First-principles data

zinc blende Si0.5Ge0.5 | rVV10 | computed band gap Eg: 0.6 eV; vs measured: Si0.5Ge0.5 (alloy, amorphous): optical gap 1.43 eV (film, hydrogenated a-Si,Ge:H, about 50 at.% Ge, magnetron sputtered, Tauc plot)
MnFePd3Ni3 in No. 115, -0.5% [110] uniaxial strain | DFT (PBEsol) | net spin moment: 1.2 μB/atom
BaCo2SbAsO8 in No. 146 | DFT (r2SCAN) | V/N: 14 A^3/atom
InBN2 in No. 115 | DFT (PBEsol) | lowest optical phonon frequency at Γ (imaginary shown as negative): 242.7 cm^-1
MnCoPt3Ni3 in No. 115 | DFT (PBEsol) | near-Fermi-level density of states (DOS, window half-width ≈ 0.2 eV): 1.019 states/eV per atom | electron spin polarization in an energy window around EF: -54.68 % | maximum site-projected spin moment: 3.501 μB
NbPt2S2Te4 in No. 156, +2% biaxial strain parallel to (0001), zero out-of-plane strain | DFT (r2SCAN) | near-Fermi-level density of states (DOS, window half-width ≈ 0.2 eV): 0.584 states/eV per atom
cubic perovskite KNbO3 | DFT (PBEsol) | B0: 191 GPa; vs measured: KNbO3 (Amm2): bulk modulus 142 GPa (high-pressure X-ray diffraction)
GeSi2O6 in No. 21, +0.5% [100] uniaxial strain | DFT (r2SCAN) | distance from Si to its farthest first-shell neighbor: 1.612 Å | average Poisson strain: -0.175 %
ordered ZnSe0.5Te0.5 in No. 156 | PW91 | lowest optical phonon frequency at Γ (imaginary shown as negative): 43.05 cm^-1
monoclinic InGaO3 in C2/m, +1.6% biaxial strain in the (001) plane | DFT (PBEsol) | ΔE vs. the undeformed cell: 5.012 meV atom⁻¹ | mean biaxial stress (tension positive): 4.271 GPa
GaIn2AsSb2 in No. 44 | PET-OMAD-S+D3(BJ) (machine-learned potential) | Debye temperature ΘD from the average sound velocity: 208.7 K
VW7N8 in No. 156 | optB88-vdW (remark: doubtful: it includes the strain energy of another functional's geometry) | formation energy from the elements: -0.7 eV atom⁻¹
19H-SiC in No. 156 | DFT-LDA (remark: doubtful: it includes the strain energy of another functional's geometry) | formation energy from the elements: -0.3 eV atom⁻¹; vs measured: SiC (3C, F-43m): formation enthalpy -62.7 kJ/mol, or -0.325 eV/atom (298 K)
AlB2N2P in No. 8 | DFT-LDA | V/N: 12 A^3/atom
TiWCo2 in No. 123 | DFT (PBE) | near-Fermi-level density of states (DOS, window half-width ≈ 0.2 eV): 0.979 states/eV per atom | average Fermi velocity: 3.015 10⁵ m/s
AgF in Pm-3m, +2% biaxial strain in the (001) plane, other dimensions held | PET-OMat-S (machine-learned potential) (remark: without LO-TO splitting) | top zone-centre optical mode: 97 cm^-1; vs measured: unstrained AgF (Fm-3m): zone-centre TO phonon 176 cm⁻¹ (low temperature)